Computed values

Compound  Symmetry  System  Method  Calculated band gap E_g [eV]  lab value
TaVSi  No. 62  -  HSE12s  0.00  -
NbSn2  No. 140  (101) face, t_film = 8.6 Å  hybrid DFT (HSE06)  0.00  bulk NbSn2 (Fddd): band gap = 0 eV (a metal, no gap)
RhCo2Ni  P4mm  (110) surface, 5.4 Å film  PBEsol+DMFT  0.00  -
BaLaAu4  -  (11-20) film, about 7 Å thick (on the ordered crystal's own axes)  hybrid DFT (HSE06)  0.00  -
Nb8Au  No. 139  (100) face, t_film = 4.8 Å  r2SCAN+SOC  0.00  -
Ag4In  No. 166  (0001) face, t_film = 11.7 Å  DFT (r2SCAN)  0.00  -
Be4SbAsN6  No. 8  -  hybrid DFT (HSE06)  4.05  -
LaSnSbO6  P-31m  -  WC  2.06  -
Mg3BN3  No. 123  (110) face, t_film = 10.9 Å  hybrid DFT (HSE06)  1.50  -
SnO2  No. 194  -  MS2  1.94  SnO2 (rutile, P42/mnm): band gap = 3.7 eV (0 K)
Ni2Sn3  No. 167  -  hybrid DFT (HSE06)  0.00  -
TiP2S6  No. 146  -  HSEsol  2.19  -
Rb2MnI6  No. 225  (111) face, t_film = 12.8 Å  hybrid DFT (HSE06)  0.19  -
MgTi2Ir2  -  film with its surfaces parallel to the (101) planes, roughly 11 angstroms thick, using the ordered phase's crystallographic axes  hybrid DFT (HSE06)  0.00  -
Ag2CrO2  No. 164  (10-10) face, t_film = 7.6 Å  HSE12s  0.00  -
ScSb3Se4Te2  No. 6  atomically thin sheet, 1 ML  r2SCAN+D3(BJ)  1.11  -
CoPt2Ni4  P-1  -  PBEsol+DMFT  0.00  -
MgCdSSe  No. 6  (010) face, t_film = 6.2 Å  hybrid DFT (HSE06)  3.16  -
SnSiO4  P63  -  DFT (r2SCAN)  3.77  -
GaGeSb  No. 166  (10-11) face, t_film = 14.5 Å  DFT (PBEsol)  0.00  -
ScHfRuCo  No. 216  (110) face, t_film = 8.9 Å  HISS+SOC  0.00  -
LaCoC2  No. 38  -  hybrid DFT (HSE06)  0.00  -
V3Cr  No. 71  -  DFT (LDA)  0.00  -
WTiC2  No. 157  (10-10) face, t_film = 14.8 Å  HISS  0.00  -